Calculated properties

Compound  Symmetry  System  measured  Theory  Mean atomic volume [Å³ per atom]
ordered Sn0.25Si0.25Ge0.5  I-42d, No. 122  -3% biaxial strain parallel to (001)  -  BLYP  26
bcc nickel  -  -  Ni (Fm-3m): volume 10.94 Å³/atom (diffraction)  r²SCAN  11
cubic caesium lead bromide  Pm-3m, No. 221  -2% biaxial strain parallel to (111)  unstrained CsPbBr3 (Pm-3m): volume 40.45 Å³/atom (diffraction)  SCAN  41
TaNbTi2Al12  Pmmm, No. 47  -  -  PBEsol  16
WZr7N8  P-3m1, No. 164  -  -  PBEsol  12
La2ScAlO6  P4/mmm, No. 123  at a pressure of 3 GPa  -  PBEsol  12
ZrTi6PtSi8  Pm  +2.25% uniaxial strain along [001]  -  PBEsol  15
γ-TiCu  P4/nmm, No. 129  at a pressure of 8 GPa  TiCu (P4/nmm) at ambient pressure: volume 14.22 Å³/atom (diffraction)  PET-OMAD-S (machine-learned potential)  13
SnSi4C5  R3m  -  -  PET-OMAD-S (machine-learned potential)  11
dinickel germanide  P6_3/mmc, No. 194  -  -  revPBE  12
LiZrAu2  Fm-3m  at 2 GPa  -  LAK  18
PdO2  I41/amd  -  -  CHGNet 0.3.0 (machine-learned potential)  13
Ru2IrCuAl4  Pmmm, No. 47  +2.25% biaxial strain parallel to (100)  -  SevenNet-l3i5 (machine-learned potential)  14
BaCaTi2O6  Fm-3m, No. 225  -  -  r²SCAN  12
MgIn3  I4/mmm  -  -  PBE  25
PtPdSe4  P21/c  at 1 GPa  -  rev-vdW-DF2  21
Na2In2S3  C2/m, No. 12  -0.8% biaxial strain parallel to (010)  -  PBE  25
YGaAl4N6  P3m1, No. 156  -  -  PBE  12
KSrHfBiO6  F-43m, No. 216  -  -  PET-OMAD-S+D3(BJ) (machine-learned potential)  14
Mg3Au  P6_3/mmc, No. 194  -1.6% biaxial strain parallel to (0001)  unstrained Mg3Au (P63/mmc): volume 19.72 Å³/atom (diffraction)  EAM (force field)  22
ordered Sn0.5Ge2.5N4  Pm, No. 6  -2.4% biaxial strain parallel to (001)  -  PBEsol  13
molybdenum mononitride  P6_3/mmc, No. 194  -  MoN (P63mc): volume 10.01 Å³/atom (diffraction)  r²SCAN  10
ordered In0.5Ga0.5N  P-4m2, No. 115  -  -  PBE+D3(BJ)  14
CSi7  R3m  -  -  PBEsol  18
In5GaN6  Cm, No. 8  -1.6% axial strain in the [001] direction  -  LDA  14
Pb2SnSe3  Pmmm  at 3 GPa  -  PBEsol  24
anatase-type zirconium(IV) oxide  I4_1/amd, No. 141  -1.5% axial strain in the [001] direction  unstrained ZrO2 (P21/c): volume 11.72 Å³/atom (diffraction)  PBEsol  14
rocksalt titanium(IV) carbide  -  -  volume 10.13 Å³/atom (diffraction)  PBEsol  10
ilmenite-type manganese metastannate  R-3, No. 148  -3% biaxial strain parallel to (0001)  unstrained MnSnO3 (R-3): volume 12.02 Å³/atom (diffraction)  MACE-MPA-0 (machine-learned potential)  12
In4PAs2Sb  R3m, No. 160  -  -  GFN1-xTB (tight binding)  29
rocksalt baria  Fm-3m, No. 225  -  -  PBE  22
Ag3PO3  R3c, No. 161  -  -  PBEsol  13